Computed values

compound; space group; case; method; remark; result; observed
PtRhCuAl3; #25; using the PtAgCuAl3 cell parameters; r2SCAN+SOC; -; density of states within about 0.2 eV of the Fermi level 0.455 states/eV per atom; -
Ni2C; #189; using the Ni2B cell parameters; DFT (r2SCAN); -; density of states within about 0.2 eV of the Fermi level 0.386 states/eV per atom; -
Y3GaSe2; #71; +2% equibiaxial strain in (001); MS-B86bl; -; density of states within about 0.2 eV of the Fermi level 0.234 states/eV per atom; -
HfSnTe4; #12; -; r2SCAN+D3(BJ); doubtful; density of states within about 0.2 eV of the Fermi level 0.374 states/eV per atom; -
Ga4Pb; #87; -; DFT (LDA); doubtful; density of states within about 0.2 eV of the Fermi level 0.410 states/eV per atom; -
Cu4SnSb; #123; using the Ag4SnSb cell parameters; HISS+SOC; -; density of states within about 0.2 eV of the Fermi level 0.279 states/eV per atom; -
ThCr2Si2-type LaCo2P2; -; at a pressure of 6 GPa; WC; -; "density of states within about 0.2 eV of the Fermi level 0.643 states/eV per atom; spin polarisation near the Fermi level 31.99 %; largest spin moment on one atom 0.520 μB"; LaCo2P2 (I4/mmm) at ambient pressure: ordered moment 0.46 μB (single crystal, for Co, 2 K, spontaneous magnetisation per Co)
B2 NiMn; Pm-3m; +4.5% uniaxial strain along [111], other dimensions held; r2SCAN-L; -; "density of states within about 0.2 eV of the Fermi level 0.707 states/eV per atom; mean Fermi velocity 3.496 10⁵ m/s; spin polarisation near the Fermi level -52.62 %; largest spin moment on one atom 3.763 μB; energy relative to the unstrained cell 18.13 meV/atom; uniaxial stress, positive in tension 11.00 GPa"; -
Ni3SnN; Pm-3m; +3% biaxial strain in the (111) plane; DFT (LDA); -; density of states within about 0.2 eV of the Fermi level 0.783 states/eV per atom; -
Au2NiIn; #139; -; rMS-RPBEl; -; "density of states within about 0.2 eV of the Fermi level 0.476 states/eV per atom; mean Fermi velocity 7.831 10⁵ m/s"; -
Mn2PdGe; #123; -; r2SCAN+rVV10; -; "density of states within about 0.2 eV of the Fermi level 0.494 states/eV per atom; mean Fermi velocity 5.593 10⁵ m/s; spin polarisation near the Fermi level -9.01 %; largest spin moment on one atom 4.038 μB"; -
MgScTiCSn; #47; +0.75% axial strain in the [010] direction; DFT (r2SCAN); -; "density of states within about 0.2 eV of the Fermi level 0.555 states/eV per atom; energy relative to the unstrained cell 0.553 meV/atom; uniaxial stress, positive in tension 1.321 GPa"; -
ScHfPtZn; #99; -; hybrid DFT (HSE06); doubtful; "density of states within about 0.2 eV of the Fermi level 0.328 states/eV per atom; mean Fermi velocity 5.517 10⁵ m/s"; -
ZnIr2Sn2; #164; using the MgIr2Sn2 cell parameters; r2SCAN+SOC; -; density of states within about 0.2 eV of the Fermi level 0.448 states/eV per atom; -
TaHfSi2P2; #99; using the TaNbSi2P2 cell parameters; BEEF-vdW; -; density of states within about 0.2 eV of the Fermi level 0.205 states/eV per atom; -
Au3Hg2; I4/mmm; -; hybrid DFT (HSE06); doubtful; density of states within about 0.2 eV of the Fermi level 0.253 states/eV per atom; -